- WOSCl (C2), start: r²SCAN: G0W0 from r2SCAN minimum direct gap from r²SCAN-based G₀W₀ 1.98 eV, offset of the smallest direct gap above the band gap in G0W0 starting from r2SCAN 0.09 eV
- GeS (P63mc): G0W0 from r2SCAN minimum direct gap from r²SCAN-based G₀W₀ 3.48 eV, offset of the smallest direct gap above the band gap in G0W0 starting from r2SCAN 0.36 eV [lab value: GeS (Pnma): smallest direct gap 1.6 eV (single crystal, room-temperature absorption)]
- KBaP (F-43m), start: r²SCAN: G0W0 from r2SCAN minimum direct gap from r²SCAN-based G₀W₀ 2.29 eV, offset of the smallest direct gap above the band gap in G0W0 starting from r2SCAN 0.31 eV
- RbCd(NO2)3 (R3): G0W0 from r2SCAN minimum direct gap from r²SCAN-based G₀W₀ 5.74 eV, offset of the smallest direct gap above the band gap in G0W0 starting from r2SCAN 0.00 eV
- ZnTa2O6 (R3): G0W0 from r2SCAN minimum direct gap from r²SCAN-based G₀W₀ 5.33 eV, offset of the smallest direct gap above the band gap in G0W0 starting from r2SCAN 0.07 eV [lab value: ZnTa2O6 (Pbcn): band gap 4.36 eV]
- AgLaOTe (P4/nmm), start: r²SCAN: G0W0 from r2SCAN minimum direct gap from r²SCAN-based G₀W₀ 2.61 eV, offset of the smallest direct gap above the band gap in G0W0 starting from r2SCAN 0.00 eV
- Rh2S3 (Pbcn): G0W0 from r2SCAN minimum direct gap from r²SCAN-based G₀W₀ 1.01 eV, offset of the smallest direct gap above the band gap in G0W0 starting from r2SCAN 0.00 eV [lab value: band gap 0.8 eV (orthorhombic, thermal gap)]
- Ba2GaSbO6 (Fm-3m): G0W0 from r2SCAN minimum direct gap from r²SCAN-based G₀W₀ 2.56 eV, offset of the smallest direct gap above the band gap in G0W0 starting from r2SCAN 0.00 eV
- SeO2 (Ama2), start: r²SCAN: G0W0 from r2SCAN minimum direct gap from r²SCAN-based G₀W₀ 5.95 eV, offset of the smallest direct gap above the band gap in G0W0 starting from r2SCAN 0.33 eV
- In3Te4Cl (Cm), start: r²SCAN: G0W0 from r2SCAN minimum direct gap from r²SCAN-based G₀W₀ 1.61 eV, offset of the smallest direct gap above the band gap in G0W0 starting from r2SCAN 0.07 eV
- LiScSe2 (R-3m), start: r²SCAN: G0W0 from r2SCAN minimum direct gap from r²SCAN-based G₀W₀ 3.57 eV, offset of the smallest direct gap above the band gap in G0W0 starting from r2SCAN 0.96 eV
- K2NaBP2 (Immm), start: r²SCAN: G0W0 from r2SCAN minimum direct gap from r²SCAN-based G₀W₀ 2.86 eV, offset of the smallest direct gap above the band gap in G0W0 starting from r2SCAN 0.36 eV
- RbB5C (Pmc21): G0W0 from r2SCAN minimum direct gap from r²SCAN-based G₀W₀ 2.31 eV, offset of the smallest direct gap above the band gap in G0W0 starting from r2SCAN 0.00 eV
- RbTiO2(OH) (Pm): G0W0 from r2SCAN minimum direct gap from r²SCAN-based G₀W₀ 6.09 eV, offset of the smallest direct gap above the band gap in G0W0 starting from r2SCAN 0.00 eV
- SrGa2O4 (P21), start: r²SCAN: G0W0 from r2SCAN minimum direct gap from r²SCAN-based G₀W₀ 5.74 eV, offset of the smallest direct gap above the band gap in G0W0 starting from r2SCAN 0.00 eV
- LaAgCdAs2 (P3m1), start: r²SCAN: G0W0 from r2SCAN minimum direct gap from r²SCAN-based G₀W₀ 0.82 eV, offset of the smallest direct gap above the band gap in G0W0 starting from r2SCAN 0.00 eV
- Sc3AsO6 (P-3): G0W0 from r2SCAN minimum direct gap from r²SCAN-based G₀W₀ 6.21 eV, offset of the smallest direct gap above the band gap in G0W0 starting from r2SCAN 0.24 eV
- AlTaO4 (Pbcn): G0W0 from r2SCAN minimum direct gap from r²SCAN-based G₀W₀ 5.64 eV, offset of the smallest direct gap above the band gap in G0W0 starting from r2SCAN 0.14 eV
- KY2PS2 (P-3m1): G0W0 from r2SCAN minimum direct gap from r²SCAN-based G₀W₀ 2.81 eV, offset of the smallest direct gap above the band gap in G0W0 starting from r2SCAN 0.87 eV
- MgCdGeSe4 (I-4): G0W0 from r2SCAN minimum direct gap from r²SCAN-based G₀W₀ 2.71 eV, offset of the smallest direct gap above the band gap in G0W0 starting from r2SCAN 0.00 eV
- Ge3Se2Br2 (P21), start: r²SCAN: G0W0 from r2SCAN minimum direct gap from r²SCAN-based G₀W₀ 1.63 eV, offset of the smallest direct gap above the band gap in G0W0 starting from r2SCAN 0.00 eV
- double perovskite Ba2YNbO6: G0W0 from r2SCAN minimum direct gap from r²SCAN-based G₀W₀ 4.90 eV, offset of the smallest direct gap above the band gap in G0W0 starting from r2SCAN 0.00 eV [lab value: band gap 3.8 eV (powder, diffuse reflectance)]
- SrCaAs2 (P-62m), start: r²SCAN: G0W0 from r2SCAN minimum direct gap from r²SCAN-based G₀W₀ 1.88 eV, offset of the smallest direct gap above the band gap in G0W0 starting from r2SCAN 0.84 eV
- Hg2(OH)F3·H2O (Pm): G0W0 from r2SCAN minimum direct gap from r²SCAN-based G₀W₀ 3.36 eV, offset of the smallest direct gap above the band gap in G0W0 starting from r2SCAN 0.00 eV